Simulation summary

Formula  Space group  System  Method  Remark  Result  experiment
Ga3In2Sb5  Imm2  -  PET-MAD-S 1.6 (machine-learned potential)  -  Hill shear modulus 25.01 GPa; Young's modulus (Voigt–Reuss–Hill average) 63.25 GPa; Poisson's ratio (Voigt–Reuss–Hill average) 0.265; empirical-model Hv 3.776 GPa; longitudinal wave speed c_L in a polycrystal 3.747 km/s; transverse sound velocity v_t of the polycrystalline aggregate 2.120 km/s  -
tetragonal LaMn2Ge2  I4/mmm  FM state  PBE  -  net magnetic moment μ 0.76 Bohr magnetons per atom  LaMn2Ge2 (I4/mmm): saturation moment per atom = 0.62 μB (single crystal, 0 K, magnetization)
monoclinic SnSi7  P21/m  -0.8% strain applied along the [001] axis  MACE-MPA-0 (machine-learned potential)  -  atomic volume 22.0 Å^3/atom  -
cubic terbium dihydride  Fm-3m  -  LAK  not the ground state  mean magnitude of the group velocity on the Fermi surface 0.542 10⁵ m/s; spin polarization ratio near the Fermi energy -92.33 %; maximum atom-resolved spin moment 5.884 μB  ordered moment = 7.6 μB (for Tb, 4.6 K, neutron diffraction)
Hf2TiN3  P2/m  -  PBE  -  near-Fermi-level density of states (DOS, window half-width ≈ 0.4 eV) 0.384 states/eV per atom  -
trigonal CaAl2Si2  P-3m1  -  SevenNet-0 (machine-learned potential)  -  lowest optical-branch frequency at the BZ center (negative for an imaginary mode) 87.99 cm^-1  -
zinc-blende GaP  F-43m  +4.5% shear strain between [110] and [001]  PET-MAD-S 1.6 (machine-learned potential)  -  lowest optical-branch frequency at the BZ center (negative for an imaginary mode) 341.5 cm^-1  -
BiSbSe3  Cm  -  PET-OMat-S+D3(BJ) (machine-learned potential)  without LO-TO splitting  ω_max(Γ) 194 cm^-1  -
cubic zirconium(IV) nitride  I-43d  -  MACE-MPA-0 (machine-learned potential)  -  atomic volume 16.4 Å^3/atom  -
WC-type niobium nitride  -  biaxially strained by -0.8% in the (0001) plane  PBE  without LO-TO splitting  ω_max(Γ) 529 cm^-1  -
double perovskite barium calcium tungstate  Fm-3m  biaxially strained by -1.6% in the (001) plane  PET-MAD-S 1.6 (machine-learned potential)  -  atomic volume 14.5 Å^3/atom  unstrained Ba2CaWO6 (I4/m): volume = 14.81 Å³/atom (diffraction)
hexagonal Ti2SiGe  P-6m2  biaxially strained by -1.6% in the (0001) plane  optB88-vdW  without LO-TO splitting  ω_max(Γ) 395 cm^-1  -
ZrNb3Si4  Pmm2  -  MACE-MPA-0 (machine-learned potential)  without LO-TO splitting  ω_max(Γ) 362 cm^-1  -
D022-TiGa3  -  +1.6% biaxial strain in (100), no Poisson relaxation  PBEsol  doubtful  avg. in-plane stress (+ = tension) 3.678 GPa  -
hexagonal Co4InGa  P-6m2  -  PBE  -  net magnetic moment μ 0.64 Bohr magnetons per atom  -
Tl9Sb2AsS9  P3m1  +3% biaxial strain in the (11-20) plane  RPBE  doubtful  directional harmonic mean hole mass ⟨1/m_h*⟩⁻¹ 1.717 m0  -
rhombohedral ScGaO3  R32  R32 ordered phase, 12% dissimilar pairs  MACE-MPA-0 (machine-learned potential)  -  compression modulus 180 GPa  -
monoclinic MnBiTe3  C2/m  -  LDA  -  net magnetic moment μ 0.00 Bohr magnetons per atom  -
rhombohedral Ga6AlSb7  R3m  +2.4% strain applied along the [0001] axis  PBE  -  strain energy E_s 4.434 meV per atom; σ_uniaxial (tensile > 0) 2.026 GPa  -
tetragonal Sc5AlN6  P4/mmm  -  PBEsol  -  formation energy -1.91 eV per atom  -
zinc-blende gallium arsenide  F-43m  -3% strain applied along the [111] axis  revPBE  -  atomic volume 24.0 Å^3/atom  unstrained GaAs (F-43m): volume = 22.59 Å³/atom (diffraction)
monoclinic Nb2AsP  Pc  P = 12 GPa  PBE  -  calculated band gap 0.00 eV  -
cubic RbAgSe  F-43m  -  r2SCAN  -  lowest optical-branch frequency at the BZ center (negative for an imaginary mode) 16.92 cm^-1  -
tetragonal MgLaAlO4  I4mm  -  SevenNet-0 (machine-learned potential)  -  formation energy -2.46 eV per atom  -